Computed values

compound  symmetry  system  functional  remark  result  lab value
FrMnBr3  P63/mmc  neutral Fr vacancy, 30-atom cell  PBEsol  not the ground state  net spin magnetisation per cell 29 μB; max. atomic spin moment ms 4.331 μB  -
In2Zn3Ba2  C2/m  neutral Zn vacancy defect (6-fold site), 28 atoms per supercell  LDA  -  density of states within about 0.4 eV of the Fermi energy 0.688 states/eV per atom  -
Ti2Zr2C3(010)  C2/m  6.5 Å thick film  r2SCAN  -  density of states within about 0.2 eV of the Fermi energy 0.608 states/eV per atom  -
V2Se3  P21/m  -  r2SCAN  -  density of states within about 0.4 eV of the Fermi energy 0.673 states/eV per atom  -
MnCu4In  P63mc  (10-10) surface, 8.4 Å film  HSE12  -  density of states within about 0.2 eV of the Fermi energy 0.304 states/eV per atom; spin polarization near EF -3.59 %  -
PdPt2La3Mg3(10-10)  P-62m  19.8 Å thick film  PBEsol  -  calculated band gap 0.00 eV  -
AlSiP3  Pnma  neutral Si vacancy defect, 40 atoms per supercell  LDA  -  calculated electronic gap between occupied and empty levels 0.000 eV  -
GaIn4P3As2(100)  Imm2  4.1 Å thick film  HSEsol  -  electron affinity 3.51 eV  -
Sn6Cu3Co(001)  P2_1/c  13.7 Å thick film  LDA  doubtful: it includes the strain energy of another functional's geometry  surface energy σ 1.11 J m⁻²  -
HfTa2Rh3Zn6  Cmm2  -  r2SCAN+SOC  -  density of states within about 0.4 eV of the Fermi energy 0.450 states/eV per atom; formation energy referenced to the P4mm phases of TaRhZn2 and HfRhZn2 8.108 meV atom⁻¹  -
BaGaAl  P-6m2  (11-20) surface, 4.4 Å film  PBEsol  -  work function 2.95 eV  -
In2AsSb  Pm  neutral Sb antisite on the In site (site 3 of 6), 24-atom supercell, referenced to the pure elements  PBEsol  -  defect formation enthalpy ΔHf 1.46 eV  -
In2AuBaGe  I4mm  -  HSE06  -  density of states within about 0.4 eV of the Fermi energy 0.285 states/eV per atom  -
RhFeSrAs2  I-4m2  neutral Sr vacancy defect, 25 atoms per supercell  HSE06  -  density of states within about 0.4 eV of the Fermi energy 0.269 states/eV per atom  -
LuSeO3F  P2_1/m  Br-on-O substitution (3-fold site), 1 out of 12  PBEsol  doubtful: differences from other cells or methods may come from unequal k-meshes, smearings or other settings  max. atomic spin moment ms 0.195 μB  -
MnFe4Pt3Ni2  C2/m  Cu substituting for Ni, 1 in 6  PBEsol  -  ΔE_sub 0.28 eV  -
platinum sesquisulfide  C2/m  P-on-S substitution (site 3 of 3), 1 out of 18  optB88-vdW  -  density of states within about 0.4 eV of the Fermi energy 0.234 states/eV per atom  -
Ag2TeS2Se  Cmc2_1  -  LDA  -  effective mass of electrons 1.28 mₑ  -
Al4GaPAs4(100)  Imm2  6.0 Å thick film  PBEsol  -  surface energy σ 0.87 J m⁻²  -
C54 titanium digermanide  Fddd  -  PBEsol  -  volume per atom 15.5 Å3/atom  volume 15.97 Å³/atom (diffraction)
magnesium zirconium trioxide(10-11)  R-3  8.8 Å thick film  HSE06  -  electron affinity 2.05 eV  -
VAg2BaSe4  I222  -  SevenNet-l3i5 (machine-learned potential)  -  maximum zone-centre vibrational frequency of the computational cell 318.1 cm⁻¹  -
alpha-strontium metasilicate  C2/c  Lu-on-Sr substitution (site 2 of 2), 1 out of 6  HSE06  -  calculated maximum gap around the Fermi energy 5.977 eV; calculated electronic gap between occupied and empty levels 0.000 eV  -
MnP-type vanadium(II) sulfide  -  -  MACE-MPA-0 (machine-learned potential)  -  volume per atom 13.3 Å3/atom  volume 14.11 Å³/atom (diffraction)
La3CuAl3Si2  P31m  -  r2SCAN+SOC  -  density of states within about 0.4 eV of the Fermi energy 0.439 states/eV per atom  -
PtAgO2  P2/m  -  r2SCAN  -  calculated maximum gap around the Fermi energy 0.636 eV; calculated electronic gap between occupied and empty levels 0.636 eV  -
Pd3K2Te4(001)  Fmmm  6.7 Å thick film  r2SCAN+SOC  -  electron affinity 2.76 eV  -
Cu3AsS4  P-43m  F-on-S substitution, 1 out of 16  r2SCAN  doubtful: the average over energy may be far from the value at the Fermi level itself, and can even change the other way  density of states within about 0.4 eV of the Fermi energy 0.339 states/eV per atom  -
Al4Ag5(100)  I4/mmm  8.7 Å thick film  vdW-DF-cx  doubtful  work function 4.05 eV  -
MnCsTe2  P-1  neutral Te vacancy defect (8-fold site), 32 atoms per supercell  r2SCAN  -  average outward breathing displacement of the defect's nearest neighbours 0.381 Å; largest displacement of a host atom 0.580 Å  -
Al6Zn2Rh  P-62m  -  PBEsol  -  E_form -0.25 eV per atom  -
Ag3ScCa2  P4/mmm  -  PET-OMAD-S (machine-learned potential)  -  bulk modulus K 51 GPa  -